DFT results

PET-MAD-S 1.6 (machine-learned potential) run on cubic strontium fluoride finished: isotropic average of the lattice thermal conductivity tensor at room temperature = 8.907 W m-1 K-1, Tr(κL)/3 at room temperature with zero isotopic mass variance = 8.920 W m-1 K-1; vs experiment: thermal conductivity 0.1 W/(cm K)
PET-MAD-S 1.6 (machine-learned potential) run on ordered Mg0.25Zn0.75S (P-4m2) finished: isotropic average of the lattice thermal conductivity tensor at room temperature = 19.19 W m-1 K-1, κL (⊥ c, 300 K) = 20.74 W m-1 K-1, κL,c(300 K) = 16.10 W m-1 K-1, Tr(κL)/3 at room temperature with zero isotopic mass variance = 20.18 W m-1 K-1
PET-OMat-S+D3(BJ) (machine-learned potential) run on Al1 Co1 Mn1 Ta1 (F-43m), at 3 GPa finished: isotropic average of the lattice thermal conductivity tensor at room temperature = 32.25 W m-1 K-1, Tr(κL)/3 at room temperature with zero isotopic mass variance = 32.25 W m-1 K-1
PET-OMAD-S+D3(BJ) (machine-learned potential) run on WSeS (tungsten sulfoselenide) (P-6m2), 2/2 superlattice finished: isotropic average of the lattice thermal conductivity tensor at room temperature = 68.97 W m-1 K-1, κL (⊥ c, 300 K) = 101.8 W m-1 K-1, κL,c(300 K) = 3.347 W m-1 K-1, Tr(κL)/3 at room temperature with zero isotopic mass variance = 80.81 W m-1 K-1
PET-MAD-S 1.6 (machine-learned potential) run on Ba3 In2 O6 (I4/mmm) finished: isotropic average of the lattice thermal conductivity tensor at room temperature = 2.487 W m-1 K-1, κL (⊥ c, 300 K) = 2.780 W m-1 K-1, κL,c(300 K) = 1.902 W m-1 K-1, Tr(κL)/3 at room temperature with zero isotopic mass variance = 2.490 W m-1 K-1
PBEsol run on wulfenite (lead molybdate) (I41/a) finished: isotropic average of the lattice thermal conductivity tensor at room temperature = 1.422 W m-1 K-1, κL (⊥ c, 300 K) = 1.483 W m-1 K-1, κL,c(300 K) = 1.302 W m-1 K-1, Tr(κL)/3 at room temperature with zero isotopic mass variance = 1.425 W m-1 K-1; vs experiment: thermal conductivity 1.5 W/(m K) (same along a and c), thermal conductivity 1.5 W/(m K) (along c)
PBEsol run on zinc-blende cadmium sulfide finished: isotropic average of the lattice thermal conductivity tensor at room temperature = 15.95 W m-1 K-1, Tr(κL)/3 at room temperature with zero isotopic mass variance = 16.84 W m-1 K-1; vs experiment: CdS (P63mc): thermal conductivity 20 W/(m K) (300 K, approximate)
PET-OMat-S (machine-learned potential) run on NaAsS2 (Pm) (remark: doubtful) finished: isotropic average of the lattice thermal conductivity tensor at room temperature = 2.530 W m-1 K-1, Tr(κL)/3 at room temperature with zero isotopic mass variance = 2.535 W m-1 K-1
PET-MAD-S 1.6 (machine-learned potential) run on cubic cadmium fluoride finished: isotropic average of the lattice thermal conductivity tensor at room temperature = 4.633 W m-1 K-1, Tr(κL)/3 at room temperature with zero isotopic mass variance = 4.649 W m-1 K-1; vs experiment: thermal conductivity 4.3 W/(m K) (300 K)
r2SCAN run on Ca1 Mg6 N6 Sr2 (P-31m) finished: isotropic average of the lattice thermal conductivity tensor at room temperature = 8.287 W m-1 K-1, κL (⊥ c, 300 K) = 8.990 W m-1 K-1, κL,c(300 K) = 6.881 W m-1 K-1, Tr(κL)/3 at room temperature with zero isotopic mass variance = 8.400 W m-1 K-1
PET-MAD-S 1.6 (machine-learned potential) run on ordered In0.25Al0.75As (P-43m), uniaxial strain ∥ [001]: -1.6% finished: isotropic average of the lattice thermal conductivity tensor at room temperature = 27.94 W m-1 K-1, κL (⊥ c, 300 K) = 28.36 W m-1 K-1, κL,c(300 K) = 27.11 W m-1 K-1, Tr(κL)/3 at room temperature with zero isotopic mass variance = 28.01 W m-1 K-1
PET-OMAD-S (machine-learned potential) run on ordered Sn0.5Ge0.5O2 (I-4m2), at 5 GPa finished: isotropic average of the lattice thermal conductivity tensor at room temperature = 11.13 W m-1 K-1, κL (⊥ c, 300 K) = 11.76 W m-1 K-1, κL,c(300 K) = 9.881 W m-1 K-1, Tr(κL)/3 at room temperature with zero isotopic mass variance = 11.26 W m-1 K-1
r2SCAN run on ordered Mg0.75Zn0.25O (P3m1), ε_biax = +1.5% in the (0001) plane finished: isotropic average of the lattice thermal conductivity tensor at room temperature = 38.68 W m-1 K-1, κL (⊥ c, 300 K) = 47.95 W m-1 K-1, κL,c(300 K) = 20.13 W m-1 K-1, Tr(κL)/3 at room temperature with zero isotopic mass variance = 41.76 W m-1 K-1
PET-OMat-S+D3(BJ) (machine-learned potential) run on Hg1 O2 Rb2 (I4/mmm), ε_biax = -3% in the (110) plane finished: isotropic average of the lattice thermal conductivity tensor at room temperature = 1.953 W m-1 K-1, κL (⊥ c, 300 K) = 1.598 W m-1 K-1, κL,c(300 K) = 2.662 W m-1 K-1, Tr(κL)/3 at room temperature with zero isotopic mass variance = 1.958 W m-1 K-1
r2SCAN run on ordered Al0.5Ga0.5P (P-4m2), 4/4 superlattice finished: isotropic average of the lattice thermal conductivity tensor at room temperature = 45.37 W m-1 K-1, κL (⊥ c, 300 K) = 53.77 W m-1 K-1, Tr(κL)/3 at room temperature with zero isotopic mass variance = 46.85 W m-1 K-1
PET-OMat-S+D3(BJ) (machine-learned potential) run on ScIn2N3 (P-3m1), -0.5% biaxial strain in the (0001) plane finished: isotropic average of the lattice thermal conductivity tensor at room temperature = 10.26 W m-1 K-1, κL (⊥ c, 300 K) = 10.58 W m-1 K-1, κL,c(300 K) = 9.612 W m-1 K-1, Tr(κL)/3 at room temperature with zero isotopic mass variance = 10.27 W m-1 K-1
PET-OMat-S (machine-learned potential) run on MgO2 (Pa-3), -2% biaxial strain in the (001) plane finished: isotropic average of the lattice thermal conductivity tensor at room temperature = 31.12 W m-1 K-1, Tr(κL)/3 at room temperature with zero isotopic mass variance = 32.56 W m-1 K-1
PET-MAD-S 1.6 (machine-learned potential) run on niobium iron antimonide half-Heusler finished: isotropic average of the lattice thermal conductivity tensor at room temperature = 28.12 W m-1 K-1, Tr(κL)/3 at room temperature with zero isotopic mass variance = 28.43 W m-1 K-1; vs experiment: thermal conductivity 17 W/(m K) (polycrystal, 295 K)
r2SCAN run on SrCaO2 (P4/mmm), 3 + 3 superlattice finished: isotropic average of the lattice thermal conductivity tensor at room temperature = 7.100 W m-1 K-1, κL (⊥ c, 300 K) = 7.658 W m-1 K-1, κL,c(300 K) = 5.984 W m-1 K-1, Tr(κL)/3 at room temperature with zero isotopic mass variance = 7.133 W m-1 K-1
PET-OMat-S (machine-learned potential) run on Al1 Ga1 N3 Sc1 (P3m1), uniaxial strain ∥ [1-100]: -0.5% finished: isotropic average of the lattice thermal conductivity tensor at room temperature = 7.035 W m-1 K-1, κL (⊥ c, 300 K) = 7.788 W m-1 K-1, κL,c(300 K) = 5.530 W m-1 K-1, Tr(κL)/3 at room temperature with zero isotopic mass variance = 7.051 W m-1 K-1
PET-MAD-S 1.6 (machine-learned potential) run on MgZnSSe (R3m) finished: isotropic average of the lattice thermal conductivity tensor at room temperature = 18.31 W m-1 K-1, κL (⊥ c, 300 K) = 19.73 W m-1 K-1, κL,c(300 K) = 15.48 W m-1 K-1, Tr(κL)/3 at room temperature with zero isotopic mass variance = 19.36 W m-1 K-1
PET-MAD-S 1.6+D3(BJ) (machine-learned potential) run on 4H-tin disulfide, ε_biax = +2% in the (0001) plane finished: isotropic average of the lattice thermal conductivity tensor at room temperature = 7.687 W m-1 K-1, κL (⊥ c, 300 K) = 10.67 W m-1 K-1, κL,c(300 K) = 1.717 W m-1 K-1, Tr(κL)/3 at room temperature with zero isotopic mass variance = 7.823 W m-1 K-1; vs experiment: SnS2 (P-3m1): thermal conductivity 3.45 W/(m K) (nanostructure, 16 nm, in the basal plane, 295 K, microfabricated thermoelectric measurement platform)
PET-MAD-S 1.6 (machine-learned potential) run on Sc2S3 (scandium(III) sulfide) (C2/m) finished: isotropic average of the lattice thermal conductivity tensor at room temperature = 5.727 W m-1 K-1, Tr(κL)/3 at room temperature with zero isotopic mass variance = 5.745 W m-1 K-1
r2SCAN run on Na3VO4 (sodium orthovanadate) (P-43m) finished: isotropic average of the lattice thermal conductivity tensor at room temperature = 6.662 W m-1 K-1, Tr(κL)/3 at room temperature with zero isotopic mass variance = 6.668 W m-1 K-1
r2SCAN run on Ba2 Cu1 Li1 P2 (P-6m2) finished: isotropic average of the lattice thermal conductivity tensor at room temperature = 1.761 W m-1 K-1, κL (⊥ c, 300 K) = 1.618 W m-1 K-1, κL,c(300 K) = 2.047 W m-1 K-1, Tr(κL)/3 at room temperature with zero isotopic mass variance = 1.786 W m-1 K-1
PET-OMat-S (machine-learned potential) run on SiTe2 (I-42d), +1.6% uniaxial strain along [001] finished: isotropic average of the lattice thermal conductivity tensor at room temperature = 1.443 W m-1 K-1, κL (⊥ c, 300 K) = 1.388 W m-1 K-1, κL,c(300 K) = 1.552 W m-1 K-1, Tr(κL)/3 at room temperature with zero isotopic mass variance = 1.476 W m-1 K-1
PET-MAD-S 1.6 (machine-learned potential) run on defect stannite zinc gallium selenide finished: isotropic average of the lattice thermal conductivity tensor at room temperature = 8.961 W m-1 K-1, κL (⊥ c, 300 K) = 9.409 W m-1 K-1, κL,c(300 K) = 8.064 W m-1 K-1, Tr(κL)/3 at room temperature with zero isotopic mass variance = 9.256 W m-1 K-1
PET-OMAD-S (machine-learned potential) run on alpha-boron (R-3m), uniaxial strain ∥ [11-20]: -1.5% finished: isotropic average of the lattice thermal conductivity tensor at room temperature = 118.4 W m-1 K-1, κL (⊥ c, 300 K) = 103.2 W m-1 K-1, κL,c(300 K) = 148.9 W m-1 K-1, Tr(κL)/3 at room temperature with zero isotopic mass variance = 142.4 W m-1 K-1; vs experiment: unstrained B (rhombohedral, R-3m): thermal conductivity 27 W/(m K) (298 K); unstrained B (β, R-3m): thermal conductivity 27.6 W/(m K) (300 K), thermal conductivity 0.27 W/(cm K) (single crystal, 290 K, averaged over crystal directions)
PET-OMAD-S (machine-learned potential) run on MgZn5O6 (C222) finished: isotropic average of the lattice thermal conductivity tensor at room temperature = 28.17 W m-1 K-1, Tr(κL)/3 at room temperature with zero isotopic mass variance = 30.45 W m-1 K-1
PET-OMAD-S+D3(BJ) (machine-learned potential) run on 2H β-gallium selenide, input structure in space group P63/mmc finished: isotropic average of the lattice thermal conductivity tensor at room temperature = 13.90 W m-1 K-1, κL (⊥ c, 300 K) = 19.43 W m-1 K-1, κL,c(300 K) = 2.841 W m-1 K-1, Tr(κL)/3 at room temperature with zero isotopic mass variance = 14.56 W m-1 K-1; vs experiment: GaSe (P-6m2): thermal conductivity 16.2 W/(m K) (single crystal, in the basal plane, 300 K, read from curves of Guseinov & Rasulov 1966), thermal conductivity 2 W/(m K) (single crystal, along c, 300 K, read from curves of Guseinov & Rasulov 1966); GaSe (phase not stated): thermal conductivity 9 W/(m K) (in the basal plane)
PBEsol run on anatase titanium dioxide (I41/amd) finished: isotropic average of the lattice thermal conductivity tensor at room temperature = 9.446 W m-1 K-1, κL (⊥ c, 300 K) = 11.46 W m-1 K-1, Tr(κL)/3 at room temperature with zero isotopic mass variance = 9.476 W m-1 K-1; vs experiment: TiO2 (I41/amd): thermal conductivity 13.9 W/(m K) (film, 345 nm, in the basal plane, 295 K, beam-offset time-domain thermoreflectance); TiO2 (anatase, I41/amd): thermal conductivity 5.7 W/(m K) (300 nm polycrystalline sputtered film, through-thickness, electrical conductivity below 3 S/m, pulsed light heating thermoreflectance)
PET-OMAD-S (machine-learned potential) run on dolomite (CaMgC2O6) finished: isotropic average of the lattice thermal conductivity tensor at room temperature = 5.894 W m-1 K-1, κL (⊥ c, 300 K) = 6.101 W m-1 K-1, κL,c(300 K) = 5.479 W m-1 K-1, Tr(κL)/3 at room temperature with zero isotopic mass variance = 5.926 W m-1 K-1; vs experiment: thermal conductivity 5.51 W/(m K) (dolomite, average over directions), thermal conductivity 4.7 W/(m K) (dolomite, single crystal, in the basal plane, 298 K), thermal conductivity 4.3 W/(m K) (dolomite, single crystal, along c, 298 K)